Calculated properties

At the PW91 level, Hf2GeSiO8 [I-4] (remark: doubtful: it includes the strain energy of another functional's geometry) shows a heat of formation of -2.94 eV/atom. At the MACE-MPA-0 (machine-learned potential) level, IrTaSi [Pnma, no. 62] shows a heat of formation of -0.82 eV/atom. At the PET-OMat-S (machine-learned potential) level, AgNa3Sb4Se7S [Cm, no. 8] shows a heat of formation of -0.52 eV/atom. At the DFT (PBE) level, CoMoSi [F-43m, no. 216] shows a heat of formation of -0.19 eV/atom. According to MACE-MPA-0 (machine-learned potential), lanthanum orthotantalate (LaTaO4) [I-4m2, no. 119] has a heat of formation of -3.33 eV/atom. According to r2SCAN+SOC, Sn3CuAu2 [R-3c, no. 167] (remark: doubtful: it includes the strain energy of another functional's geometry) has a heat of formation of -0.09 eV/atom. According to DFT (PBEsol), magnesium silicon nitride (MgSiN2) [R-3m, no. 166] has a heat of formation of -1.11 eV/atom. According to PET-OMAD-S (machine-learned potential), Pb2SSe [C2/m, no. 12] has a heat of formation of -0.54 eV/atom. At the DFT-LDA level, CdSnTe2 [R-3m, no. 166] shows a heat of formation of -0.25 eV/atom. According to DFT (PBE), B2PN [Cm, no. 8] has a heat of formation of -0.39 eV/atom. At the r2SCAN+D3(BJ) level, CdZnO2 [Pmc21] (remark: doubtful: it includes the strain energy of another functional's geometry) shows a heat of formation of -1.37 eV/atom. According to vdW-DF-cx, SnHfIn2Cu2O8 [Imm2, no. 44] (remark: doubtful: it includes the strain energy of another functional's geometry) has a heat of formation of -1.66 eV/atom. According to MACE-MPA-0 (machine-learned potential), molybdenum diarsenide (MoAs2) [C2/m, no. 12] has a heat of formation of -0.27 eV/atom. At the PBE+D3 level, silver tetrachloroaluminate (AgAlCl4) [C2/m, no. 12] (remark: doubtful: it includes the strain energy of another functional's geometry) shows a heat of formation of -1.27 eV/atom. At the MACE-MPA-0 (machine-learned potential) level, CoFeW4B4 [C2/m, no. 12] shows a heat of formation of -0.46 eV/atom. According to PBEsol+D3, AgBS2 [I-42d, no. 122] has a heat of formation of -0.51 eV/atom. According to PET-MAD-S 1.6 (machine-learned potential), WV2C3 [P-62c, no. 190] has a heat of formation of -0.34 eV/atom. At the PBE+D3(BJ) level, MoWO4 [P-6m2, no. 187] shows a heat of formation of -1.90 eV/atom. According to MACE-MPA-0 (machine-learned potential), an isolated sheet of TaBiSe4 [P2/m, no. 10] (1L) (remark: doubtful: it includes the strain energy of another functional's geometry) has a heat of formation of -0.51 eV/atom. As measured, HfSiO4 (I41/amd) has a formation enthalpy of -2050 kJ/mol, or -3.542 eV/atom (powder, 298 K, drop solution calorimetry). According to MACE-MPA-0 (machine-learned potential), HfSiO4 [F-43m] has a heat of formation of -3.19 eV/atom. According to PBE+D3(BJ), Zr2HfSnTe8 [P2/m] has a heat of formation of -0.64 eV/atom. At the DFT (PBEsol) level, NiTi5BSi2 [Amm2, no. 38] shows a heat of formation of -0.68 eV/atom. According to DFT (PBEsol), NbTiCN [I-4m2, no. 119] has a heat of formation of -1.23 eV/atom. According to PBE+D3(BJ), MoTiW2Se8 [Pmm2, no. 25] has a heat of formation of -0.67 eV/atom.